Simulation summary

Al₅As₃S₂Se [Pmc2₁, orthorhombic] / r²SCAN+rVV10 / D_calc: 3.29 g/cm3 / E_hull (compound itself excluded from the hull): 23 meV per atom / cohesion energy: 4.18 eV per atom
MgNb₂O₁₂Ta₂Zn [Cm, monoclinic] / HSE06 / theoretical electronic band gap: 4.1 eV
Bi₄CoMn₄ [C2/m, monoclinic] / r²SCAN / volume per atom: 22 Å^3/atom
HfSnO4 [Cmmm] / r²SCAN+rVV10 / D_calc: 8.15 g/cm3 / cohesion energy: 6.47 eV per atom
Hf₂LaN₃ [P6₃mc, hexagonal] / r²SCAN / surface energy of the most stable facet and termination: 1.50 J/m2 / WF of the most easily formed facet in its most stable termination: 2.72 eV
FeSb8(BF4)7F36 [Pm], (100) surface / r²SCAN+rVV10 / γ_surf: 0.1 J/m2
Zr3Ni3Sb4 [I-43d], (110) surface / r²SCAN / r2SCAN-calculated energy of nondissociative adsorption of NH₃: -1.43 eV
Zr7Nb6N15 [C2/m], (001) surface / r²SCAN / γ_surf: 1.4 J/m2
ZrTe2O8 [P21], no spin / r²SCAN / theoretical electronic band gap: 2.0 eV
Bi₂Ge₂O₇(010) surface [C2/m, monoclinic] / r²SCAN / ionisation energy: 5.7 eV
SrCoAl4 [Pmma] / r²SCAN / formation energy from the elements: -0.4 eV per atom
O₂Ti [C2/m, monoclinic] / r²SCAN / bulk elastic modulus: 195 GPa [experiment: O2Ti (phase not stated): bulk modulus 208 GPa]
BCU(100) surface [P2₁2₁2₁, orthorhombic] / r²SCAN / r2SCAN-calculated hydrogen adsorption energy ΔE_H: -0.92 eV
T2-B₂Mo₅Si / r²SCAN / D_calc: 8.74 g/cm3 / E_hull (compound itself excluded from the hull): 3 meV per atom / cohesion energy: 6.07 eV per atom / electronic density of states at the Fermi level N(EF): 0.57 per eV per atom [experiment: density 8.8 g/cm³ (T2, tetragonal D8)]
Ag₂Al₂S₃Se [C2, monoclinic] / r²SCAN+rVV10 / formation energy from the elements: -0.8 eV per atom
CsRbGd2O4 [Pmmn] / r²SCAN / G: 42 GPa / Young's modulus of elasticity: 108 GPa
O₈Ti₃Zr(010) surface [P2/c, monoclinic] / r²SCAN / adsorption energy of NH₃ at a cation site: -1.37 eV
As₁₉Cs₈Ga₂₇ [R3, rhombohedral] / r²SCAN+rVV10 / formation energy from the elements: -0.5 eV per atom
Cl₄Lu₂O [P4₂/n, tetragonal] / r²SCAN / volume per atom: 22 Å^3/atom
Cs4KAu3Cl2 [P4mm] / r²SCAN+rVV10 / D_calc: 6.01 g/cm3 / E_hull (compound itself excluded from the hull): 11 meV per atom / cohesion energy: 2.92 eV per atom
Ba₃O₆U(011̄2) surface [R3̄, rhombohedral] / r²SCAN+rVV10 / γ_surf: 0.8 J/m2
K₂O₅Ti₂ [C2/m, monoclinic] / r²SCAN / theoretical direct gap Eg^dir: 3.79 eV
CuO₃Zr [P2₁/c, monoclinic] / r²SCAN+U+rVV10 (remark: the magnetic order is undecided) / maximum atomic magnetic moment μ_max: 0.69 Bohr magnetons / magnetic polarization J: 0.21 T / energy gain of the FM state over the most stable alternative spin configuration: 0.0 meV per magnetic atom
As₃GeNaSi₂ [P6₃/m, hexagonal] / r²SCAN+rVV10 / bulk elastic modulus: 21 GPa
AlBe₃N₃(112̄6) surface [R3m, rhombohedral] / r²SCAN (remark: may be polar) / γ_surf: 2.1 J/m2
AsC₂Ti₃ [P6₃/mmc, hexagonal], metal: Al / r²SCAN / reduction limit V_red (vs. Al): 0.13 V / first-step Al uptake capacity: 166 mAh/g
Al₃N₆Nd₈ [P3̄m1, trigonal] / r²SCAN / G: 70 GPa / Young's modulus of elasticity: 173 GPa
Ag₁₅Ir₁₅Pd₂S₃₂ [R3̄m, rhombohedral] / r²SCANh / magnetic moment: 0.0 μB per atom
B₄LuNi [I4/mmm, tetragonal] / r²SCAN / bulk elastic modulus: 201 GPa
CaCu5-type Co₅Y / r²SCAN / volume per atom: 14 Å^3/atom [experiment: volume 14.02 Å³/atom (diffraction)]
GeOs₂Ti [Fm3̄m, cubic] / HSE06 / magnetic moment: 0.0 μB per atom
GdInBr6 [C2] / r²SCAN+rVV10 / bulk elastic modulus: 13 GPa